PET-OMat-S (machine-learned potential) predicts that RuNi2Si3 [P-4m2] has a volume of 13.6 Å³/atom.
MACE-MPA-0 (machine-learned potential) gives tetragonal LaOCl [P4/nmm] a volume of 19.6 Å³/atom. When it is measured, the volume is 19.46 Å³/atom (diffraction).
DFT-PBEsol predicts that MgInPO5 [P21/c] has a volume of 12.8 Å³/atom.
PBE+D3(BJ) gives trigonal Te [P3121] a volume of 32.0 Å³/atom. In experiments on it, the volume is 33.77 Å³/atom (diffraction).